DFT results

CaCuO2 (P4/mmm) | r2SCAN+rVV10 | D_calc: 4.89 g/cm^3 | ΔE vs. competing phases: 8 meV/atom | atomization energy per atom: 5.07 eV/atom
Sc5Tl4 (No. 193) | r2SCAN+rVV10 | ΔEf: -0.39 eV/atom
Li2GeO3 (No. 36) | r2SCAN meta-GGA | mean atomic volume: 10.6 Å3/atom; vs experiment: volume 10.66 Å³/atom (diffraction)
GdAu2 (No. 139) | GGA-PBEsol | f-electron excitation energy to the unoccupied bands in the Hubbard-I approximation: 8.0 eV
SrAg2SiSe4 (No. 121) | HSE06 hybrid DFT | mean atomic volume: 25.3 Å3/atom
YNi2Ge3 (I4/mmm), (001) surface, no spin | r2SCAN meta-GGA | workfunction: 5.16 eV
Sr8LuMn15Sb16 (No. 8) | r2SCAN+rVV10 | bulk modulus: 46 GPa
ZnV2O4 (No. 227), (310) facet | r2SCAN meta-GGA | specific surface energy: 1.67 J m-2
MnIr8As23 (No. 6) | r2SCAN meta-GGA | site magnetic moment (max.): 3.49 Bohr magnetons | magnetisation μ0M: 0.00 T | energetic preference for ferromagnetism over the lowest-lying alternative ordering: -91 meV per magnetic atom
Mn4Co3 (No. 148) | r2SCAN meta-GGA | current spin polarisation (positive for majority spin): 71 % | minimum plasma energy ħω_p over all directions: 2.62 eV | highest Drude plasma frequency along any direction: 3.08 eV | ρλ product: 17.9 10⁻¹⁶ Ω m² | ρλ along the best axis: 15.6 10⁻¹⁶ Ω m² | ρ × λ (worst-case axis): 19.3 10⁻¹⁶ Ω m²
SrCu4Si2 (No. 65) | r2SCAN meta-GGA | ΔEf: -0.23 eV/atom
LaRuSb2 (P4/nmm) | r2SCAN+rVV10 | mean atomic volume: 25.0 Å3/atom
GdCl3 (No. 176) | r2SCAN+U ΔSCF, scaled to measurement | estimated E_abs (Ce³⁺, lowest 4f→5d): 4.08 eV
La2Pt3GaSi4 (No. 115) | r2SCAN meta-GGA | ΔEf: -1.07 eV/atom
MnCo8 (No. 139), dilute Sb impurity | r2SCAN meta-GGA | dissolution energy of antimony: 0.64 eV | dissolution energy of antimony at saturation: 0.85 eV | lattice volume change per dissolved antimony atom: 5.7 Å^3
HfW2O8 (C2/c) | r2SCAN meta-GGA | ΔEf: -2.69 eV/atom